First-principles data

Formula, Symmetry, System, Theory, Remark, Result, observed
In2NP, P-6m2, -, rev-vdW-DF2, -, mean Fermi velocity 2.265 10⁵ m/s, -
HfSiO4, F-43m, -, DFT-PBE, -, volume 23.4 Å³/atom, HfSiO4 (I41/amd): volume = 10.73 Å³/atom (diffraction)
ordered PbS0.5Se0.5, -, "nanosheet, uniaxially strained in-plane by -2%, normal to a shortest lattice vector", DFT (LDA), doubtful, electron affinity 3.43 eV, -
tetragonal ordered Ba1.5Sr1.5PbS, No. 115, -, DFT-PBE, -, energy of formation -1.03 eV/atom, -